Computed values

formula; symmetry; system; experiment; functional; remark; result
SrSc2HfGe2; I4mm, tetragonal; neutral Ge vacancy (9-fold site), 30-atom cell; -; PBE; -; "mean radial displacement of the defect's first coordination shell (positive outward) 0.044 angstrom; maximum atomic displacement in the host lattice 0.546 angstrom"
YScAl2N4; Cmmm, orthorhombic; -; -; PBEsol; -; calculated bandgap 0.68 eV
CdZn2Te3; P3m1; -; -; bond-order (force field); -; V/N 29.5 Å³ per atom
Li3LaCSe; Cm, monoclinic; As substituting for Se, 1 in 4; -; PBE; -; substitution energy E_sub 1.83 eV
Ba2SbVO6; Pm, monoclinic; -; -; PBE; -; net magnetic moment μ 0.07 μB/atom
Sc2LaAlO6; R3, rhombohedral; Ga substituting for Al, 1 in 4; -; SevenNet-0+D3(BJ) (machine-learned potential); -; substitution energy E_sub 2.76 eV
BiSb3Se2Te4; P1, triclinic; -; -; PBE+D3(BJ); -; "cell parameter a 4.214 angstrom; unit-cell parameter b 7.311 angstrom; c 10.11 angstrom"
rhombohedral MoS2; -; freestanding sheet, 2 layers; -; PBE+D3(BJ); -; cleavage energy 0.55 J/m^2
HgS; P6_3mc, hexagonal; Bi substituting for S (site 1 of 2), under +0.75% of biaxial strain in the (0001) plane, 1 in 16; -; MS2; doubtful: the moment doesn't fit the electron count, so bands are partly filled on this k-mesh; "net spin magnetic moment per cell 0.653 μB; maximum local spin moment 0.154 μB"
CeO2; I4_1/amd, tetragonal; (001) face, 5.9 Å film; -; PBE; -; "mean nearest-neighbour (NN) spacing 2.224 angstrom; vertical distance between the film's topmost and bottommost nuclei 3.851 angstrom; minimum distance between any two atoms 2.214 angstrom"
ferroelectric LiTaO3; R3c, rhombohedral; neutral native O interstitial, 40-atom cell, from the pure elements; -; LDA; doubtful: it includes the strain energy of another functional's geometry; formation energy E_f 0.97 eV
Hf2WTiO8; Cmmm, orthorhombic; neutral O vacancy (next to 2 Hf and 1 Ti), 24-atom cell, from the pure elements; -; PBEsol; doubtful: it includes the strain energy of another functional's geometry; formation energy E_f 6.69 eV
Pd2Au; Immm, orthorhombic; neutral Au vacancy, 27-atom cell, Au-rich; -; r2SCAN; doubtful: it includes the strain energy of another functional's geometry; formation energy E_f 1.33 eV
LuAl3; P6_3/mmc, hexagonal; (0001) face, 4.6 Å film; -; r2SCAN; -; γ_surf 1.28 J/m^2
Pd2Au3Ag; C2/m, monoclinic; -; -; SevenNet-0 (machine-learned potential); -; bulk elastic modulus 131 GPa
hcp Zr; -; (0001) face, 15.5 Å film; Zr (P63/mmc): work function 4.05 eV (thermionic); PBE; -; work function 4.19 eV
double perovskite Ba2CuWO6; -; -; a = 5.567, c = 8.629 Å (powder XRD); PBE; -; "crystal density 7.378 g/cm^3; mean nearest-neighbour (NN) spacing 2.121 angstrom; cell parameter a 5.584 angstrom; c 8.923 angstrom; mean interatomic distance between barium and its 8 nearest neighbouring atoms 2.866 angstrom"
NaIn2; P6/mmm, hexagonal; neutral Na vacancy, 36-atom cell; -; PBE; -; density of states within about 0.4 eV of the Fermi energy 0.422 states/eV per atom
GaAl2P2As; P3m1, trigonal; -; -; HSE06; -; "calculated largest energy gap near the Fermi level 2.142 eV; calculated HOMO-LUMO energy gap ΔE_HL 2.142 eV"
In5AlP2As4; Pm, monoclinic; -; -; r2SCAN; -; "calculated largest energy gap near the Fermi level 0.644 eV; calculated HOMO-LUMO energy gap ΔE_HL 0.644 eV"
WMoTe4; Cm, monoclinic; freestanding sheet, 1 layer; -; BLYP; -; electron affinity χ 3.32 eV
InGa3Se4; P3m1, trigonal; Sn substituting for In, 1 in 4; -; r²SCAN+D3(BJ); -; calculated HOMO-LUMO energy gap ΔE_HL 0.000 eV
antifluorite Rh2P; -; neutral P on the Rh site, 24-atom cell; -; LDA; -; density of states within about 0.4 eV of the Fermi energy 0.331 states/eV per atom
GaAlInH9; P3m1; -; -; PET-MAD-S 1.6 (machine-learned potential); -; bulk elastic modulus 56 GPa